## Ca2AgSn [Amm2]
PBE results
ΔH_f: -0.45 eV/atom

## indium telluride InTe [P63/mmc]
PBE+D3(BJ) results
remark: doubtful
average band velocity magnitude at E_F: 7.437 10⁵ m/s
energy difference ΔE vs. the rock salt (B1) structure: 20.60 meV per atom

## nevskite (BiSe), -2.4% equibiaxial strain in (0001)
LDA results
volume: 27.7 A^3/atom
measured: unstrained BiSe (Fm-3m): volume = 26.87 Å³/atom (diffraction)

## indium gallium selenide InGaSe2, 2D slab, strained +2.4% along both in-plane axes
PBEsol results
minimum optical phonon frequency ω_min at the Γ point (imaginary modes negative): 45.84 cm-1